{"compound": "LiHfIrGe", "space_group": "F-43m", "method": "GGA-PBEsol", "hole mass (harmonic mean over directions) [m_e]": 0.625, "shear modulus (Hill average) [GPa]": 75.57, "Young's modulus (Hill average) [GPa]": 196.9, "elastic constant C11 [GPa]": 224.3, "elastic constant C12 [GPa]": 137.2}
{"compound": "ScAg2Sb", "space_group": "P4/mmm", "method": "r²SCAN", "formation energy [eV/atom]": -0.40}
{"compound": "CsRbSe2", "space_group": "Pmc21", "method": "DD-RSH-CAM", "computed smallest direct gap [eV]": 3.273}
{"compound": "BaFeRhP2", "space_group": "I-4m2", "method": "LDA", "volume [Å³/atom]": 18.0}
{"compound": "SrAg2Au", "space_group": "R3m", "method": "MACE-MPA-0 (machine-learned potential)", "volume [Å³/atom]": 25.4}
{"compound": "CrAu8", "space_group": "I4/mmm", "method": "HSE06", "computed band gap [eV]": 0.00}
{"compound": "Hf3Co2Cu", "space_group": "P4/mmm", "method": "LAK", "remark": "doubtful: it includes the strain energy of another functional's geometry", "formation energy [eV/atom]": -0.09}
{"compound": "YLa2Al2", "space_group": "Cmmm", "method": "PET-MAD-S 1.6 (machine-learned potential)", "remark": "doubtful: it relaxed to a cell whose proportions differ from the given one's by over 8%", "shear modulus (Hill average) [GPa]": 18.26, "Young's modulus (Hill average) [GPa]": 47.71, "Poisson's ratio (Hill average)": 0.306, "longitudinal speed of sound in a polycrystal [km/s]": 3.715, "transverse speed of sound in a polycrystal [km/s]": 1.963, "elastic Debye temperature [K]": 211.5}
{"compound": "BaPtAlIn", "space_group": "Cm", "method": "PET-OMat-S (machine-learned potential)", "highest zone-centre vibration of the computed cell [cm⁻¹]": 280.8}
{"compound": "Sc2TlO4F", "space_group": "C2/m", "method": "r²SCAN", "lowest optical phonon at the zone centre (negative if imaginary) [cm⁻¹]": -166.8, "mean electronic relative permittivity": 5.280, "long-wavelength refractive index (mean over directions)": 2.298}
{"compound": "SnGe3S2Se2", "space_group": "R3m", "system": "3 GPa", "method": "PET-OMAD-S (machine-learned potential)", "remark": "without LO-TO splitting", "highest zone-center phonon frequency [cm-1]": 250}
{"compound": "NbNiGe", "space_group": "I4/mmm", "method": "MACE-MPA-0 (machine-learned potential)", "lowest optical phonon at the zone centre (negative if imaginary) [cm⁻¹]": 97.79}
{"compound": "Pt2CdGa2", "space_group": "P-3m1", "method": "PET-OMat-S (machine-learned potential)", "shear modulus (Hill average) [GPa]": 28.51, "Young's modulus (Hill average) [GPa]": 78.99, "elastic constant C11 [GPa]": 148.2, "elastic constant C12 [GPa]": 86.41, "elastic constant C13 [GPa]": 102.4, "elastic constant C33 [GPa]": 159.2}
{"compound": "Mg3Au2Ag", "space_group": "P4/mmm", "method": "SevenNet-l3i5 (machine-learned potential)", "bulk modulus [GPa]": 76}
{"compound": "Na2Li", "space_group": "Cmcm", "method": "r²SCAN", "density of states within about 0.4 eV of the Fermi level [states/eV per atom]": 0.445, "energy of mixing from Na and Li in the P63/mmc structure [meV/atom]": 37.80}
{"compound": "NaIn2SbTe2", "space_group": "I-4m2", "method": "TM", "formation energy [eV/atom]": -0.35}
{"compound": "ScZrCu2", "space_group": "P4mm", "method": "HSE06", "lowest optical phonon at the zone centre (negative if imaginary) [cm⁻¹]": 132.2}
{"compound": "MgHgS2", "space_group": "R-3m", "method": "LDA", "mean electron effective mass [m_e]": 0.22}
{"compound": "full-Heusler NbFe2Al", "system": "ε_biax = -1% in the (110) plane", "method": "LDA", "volume [Å³/atom]": 12.0}
{"compound": "Ba2Al2O5", "space_group": "C2/m", "method": "GGA-PBEsol", "remark": "without LO-TO splitting", "highest zone-center phonon frequency [cm-1]": 718}
{"compound": "Al4GeO8", "space_group": "C2/m", "system": "uniaxial strain ∥ [100]: -1%", "method": "r²SCAN", "static dielectric constant": 8.3}
{"compound": "CaF2-type CoSi2", "method": "GGA-PBEsol", "phonon-limited resistivity at 300 K [μΩ cm]": 9.1, "expt.": "resistivity = 15 μΩ cm (single crystal, 298 K, high residual resistivity from defects)"}
{"compound": "NbFeSb", "space_group": "F-43m", "method": "MS-B86bl", "computed band gap [eV]": 0.67, "expt.": "band gap = 0.51 eV (at an unstated temperature, from high-temperature transport measurements)"}
{"compound": "ordered Mg0.5Zn0.5Sc", "space_group": "Fm-3m", "method": "GGA-PBEsol", "bulk modulus [GPa]": 64}
{"compound": "CaScZn4", "space_group": "Pmmm", "method": "TM", "density of states within about 0.2 eV of the Fermi level [states/eV per atom]": 0.545}
{"compound": "KRb2BiF6", "space_group": "R3", "method": "HISS", "computed band gap [eV]": 6.82}
{"compound": "Ga4BiSb3", "space_group": "P-43m", "method": "optB88-vdW", "remark": "doubtful: the pseudopotential, basis or grid may have caused an error", "highest zone-centre vibration of the computed cell [cm⁻¹]": 212.1}
{"compound": "Ca2LaTaO6", "space_group": "R-3", "method": "HSE06+BSE", "remark": "doubtful", "binding energy of the lowest direct exciton [eV]": 0.902, "energy of the lowest bright exciton [eV]": 4.967, "refractive index at 589 nm with excitons": 2.120}
{"compound": "MgZnK2F6", "space_group": "Fm-3m", "method": "GGA-PBEsol", "remark": "without LO-TO splitting", "highest zone-center phonon frequency [cm-1]": 513}
{"compound": "Zr2LiAu", "space_group": "P4/mmm", "system": "lattice fixed to that of Zr2PdAu", "method": "MS-PBEl", "density of states within about 0.2 eV of the Fermi level [states/eV per atom]": 0.992, "mean Fermi velocity [10⁵ m/s]": 3.726}
{"compound": "BaS3", "space_group": "Aea2", "system": "uniaxial strain ∥ [010]: +1.2%", "method": "GGA-PBEsol", "computed smallest direct gap [eV]": 0.970, "expt.": "BaS3 (P-421m): optical gap = 2.6 eV (give or take 0.1, at room temperature, from a Tauc plot of transmittance, on a polycrystalline film)"}
{"compound": "Pd3Ag", "space_group": "I4/mmm", "method": "r²SCAN+D3(BJ)", "volume [Å³/atom]": 15.2}